RbFeRu2O8 (C2/m) was studied in hybrid DFT (HSE06), where its maximum absolute site-projected moment within Fe spheres equals 3.92 Bohr magnetons, its maximum absolute site-projected moment within Ru spheres equals 0.73 Bohr magnetons and its maximum absolute site-projected moment within O spheres equals 0.19 Bohr magnetons. Ba3LaSn2O9 (P-3m1) was studied in hybrid DFT (HSE06), where its maximum absolute site-projected moment within O spheres equals 0.14 Bohr magnetons. Within hybrid DFT (HSE06), RbCr3O5 (C2/m) is found to have a maximum absolute site-projected moment within Cr spheres of 2.48 Bohr magnetons. Ni2P5O16 (P2/c) was studied in hybrid DFT (HSE06), where its maximum absolute site-projected moment within Ni spheres equals 0.82 Bohr magnetons. BaMnCl5 (Cc) was studied in hybrid DFT (HSE06), where its maximum absolute site-projected moment within Mn spheres equals 3.70 Bohr magnetons. Within hybrid DFT (HSE06), ZnFeO(BO3) (Pmc21) is found to have a maximum absolute site-projected moment within Fe spheres of 3.98 Bohr magnetons. copper(II) metasilicate (Pmma) was studied in hybrid DFT (HSE06), where its maximum absolute site-projected moment within Cu spheres equals 0.77 Bohr magnetons. Within hybrid DFT (HSE06), K2FeTeO6 (R-3m) is found to have a maximum absolute site-projected moment within Fe spheres of 3.76 Bohr magnetons and a maximum absolute site-projected moment within O spheres of 0.19 Bohr magnetons. Rb2CrCl4 (I4/mmm) was studied in hybrid DFT (HSE06), where its maximum absolute site-projected moment within Cr spheres equals 3.49 Bohr magnetons. Measurements on it find an ordered moment of 3.8 μB (K2NiF4 type, for Cr, 4.3 K, neutron scattering). Within hybrid DFT (HSE06), Tl2MnF6 (Fm-3m) is found to have a maximum absolute site-projected moment within Mn spheres of 2.52 Bohr magnetons. dilithium tetrachlorocuprate(II) (C2/m) was studied in hybrid DFT (HSE06), where its maximum absolute site-projected moment within Cu spheres equals 0.67 Bohr magnetons. Mn2As2O7 (C2/m) was studied in hybrid DFT (HSE06), where its maximum absolute site-projected moment within Mn spheres equals 4.25 Bohr magnetons. cobalt(II) pyrophosphate (C2/c) was studied in hybrid DFT (HSE06), where its maximum absolute site-projected moment within Co spheres equals 2.60 Bohr magnetons. KPdF4 (Cmcm) was studied in hybrid DFT (HSE06), where its maximum absolute site-projected moment within Pd spheres equals 0.55 Bohr magnetons. Within hybrid DFT (HSE06), CoC2O4·4H2O (P-1) is found to have a maximum absolute site-projected moment within Co spheres of 2.63 Bohr magnetons. RbCuIrBr6 (C2) was studied in hybrid DFT (HSE06), where its maximum absolute site-projected moment within Cu spheres equals 0.61 Bohr magnetons. calcium chromite (Pnma) was studied in hybrid DFT (HSE06), where its maximum absolute site-projected moment within Cr spheres equals 2.45 Bohr magnetons. Experimentally, it has an ordered moment of 2.88 μB (for Cr, 1.5 K, neutron powder diffraction). Rb2Pa2S5 (Cmce) was studied in hybrid DFT (HSE06), where its maximum absolute site-projected moment within Pa spheres equals 0.85 Bohr magnetons. CsUBr5 (C2/c) was studied in hybrid DFT (HSE06), where its maximum absolute site-projected moment within U spheres equals 1.94 Bohr magnetons. FeTi3Sb2(PO4)6 (R3) was studied in hybrid DFT (HSE06), where its maximum absolute site-projected moment within Fe spheres equals 3.41 Bohr magnetons and its maximum absolute site-projected moment within Ti spheres equals 0.74 Bohr magnetons. Within hybrid DFT (HSE06), LiU3O8 (Amm2) is found to have a maximum absolute site-projected moment within U spheres of 0.89 Bohr magnetons. Within hybrid DFT (HSE06), NaPb2CrCl8 (P2/m) is found to have a maximum absolute site-projected moment within Cr spheres of 2.77 Bohr magnetons. RbKRhF6 (P3m1) was studied in hybrid DFT (HSE06), where its maximum absolute site-projected moment within Rh spheres equals 0.63 Bohr magnetons. Within hybrid DFT (HSE06), manganese(IV) fluoride (P42/mnm) is found to have a maximum absolute site-projected moment within Mn spheres of 2.39 Bohr magnetons.